Simulation summary

* MnNi$_6$O$_7$ (R$\bar{3}$): r2SCAN+U site magnetic moment (max.) 4.18 μB, saturation magnetisation μ_0M_s 0.00 T, magnetic energy difference ΔE = E$_{other}$ − E$_{FM}$ (lowest-energy other order) -98 meV per magnetic atom
* BaS$_3$Ti (P6$_3$mc): r2SCAN+rVV10 calculated bandgap energy 0.1 eV [lab value: BaS3Ti (hexagonal room-temperature phase, P63cm): band gap = 0.3 eV (300 K, scanning tunnelling spectroscopy)]